Band gap, by material and method

TlBiS2 (R-3m)
- calculated, HSE06: 0.84 eV
- calculated, GW (G0W0@PBEsol): 0.82 eV
- calculated, GW (G0W0@PBE): 0.54 eV
- experiment: 0.4 eV

C15 LaRh2 (Fd-3m)
- calculated, HSE06: 0.00 eV
- calculated, r²SCAN: 0.00 eV
- calculated, LDA: 0.00 eV
- experiment: 0 eV (a metal, no gap)

LaRh2As2 (P4/nmm)
- calculated, LDA: 0.00 eV
- calculated, PBE: 0.00 eV
- calculated, r²SCAN: 0.00 eV
- experiment: 0 eV (tetragonal CaBe2Ge2-type, metallic, no gap)

As (Cmce)
- calculated, r²SCAN: 0.00 eV
- calculated, LDA: 0.00 eV
- calculated, HSE06: 0.00 eV
- experiment: 0.3 eV (black arsenic, direct, bulk)

beta-CoAl
- calculated, GW (G0W0@PBEsol): 0.00 eV
- calculated, LDA: 0.00 eV
- calculated, PBE: 0.00 eV
- experiment: 0 eV (metallic, no gap)

FeSb2 (Pnnm)
- calculated, r²SCAN: 0.00 eV
- calculated, LDA: 0.00 eV
- calculated, PBE: 0.00 eV
- experiment: 0.05 eV

defect chalcopyrite CdAl2S4
- calculated, PBE+D3(BJ): 2.69 eV
- calculated, an optimally tuned hybrid with spin-orbit coupling: 4.85 eV
- calculated, r²SCAN: 3.36 eV
- experiment: 4.2 eV (tetragonal, approximate)
- experiment: 3.94 eV (single crystal, 85 K, transmittance and reflectance)
- experiment: 3.82 eV (single crystal, 295 K, transmittance and reflectance)

TlPbI3 (Cmcm)
- calculated, PBEsol: 1.95 eV
- calculated, r²SCAN: 2.52 eV
- calculated, HSE06: 2.77 eV
- experiment: 2.3 eV (indirect)
- experiment: 2.25 eV (single crystal)

Zr2Ru3Si4 (C2/c)
- calculated, r²SCAN: 0.00 eV
- experiment: 0 eV (a metal, no gap)

Rh2Ga9 (Pc)
- calculated, r²SCAN: 0.00 eV
- experiment: 0 eV (Rh2Ga9 type, a metal, no gap)

NaCu2O2 (Pnma)
- calculated, HSE06: 2.41 eV
- calculated, r2SCAN+rVV10: 0.86 eV
- calculated, r²SCAN: 0.99 eV
- experiment: 2.25 eV (optical gap, for light polarised along the Cu²⁺ chains, between 7 and 300 K, by spectroscopic ellipsometry, on a single crystal)

Bi2Pd(SeO3)4 (P21/c)
- calculated, r²SCAN: 2.31 eV
- calculated, HSE06: 3.87 eV
- experiment: 2.06 eV (powder, diffuse reflectance absorption edge)

monoclinic As2O3
- calculated, HSE06: 4.70 eV
- calculated, r²SCAN: 3.91 eV
- experiment: 4.0 eV (monoclinic)

LiAg3Ru2O6 (C2/m)
- calculated, HSE06: 1.19 eV
- calculated, r²SCAN: 0.00 eV
- calculated, PBE: 0.00 eV
- experiment: 0.1 eV (powder, optical conductivity)

8H-ZnS (P63mc)
- calculated, LDA: 2.08 eV
- calculated, r²SCAN: 2.72 eV
- calculated, GW (G0W0@r2SCAN): 3.65 eV
- experiment: 3.83 eV (8H)

CePtSi2 (Cmcm)
- calculated, r²SCAN: 0.00 eV
- calculated, PBE: 0.00 eV
- calculated, LDA: 0.00 eV
- experiment: 0 eV (a metal, no gap)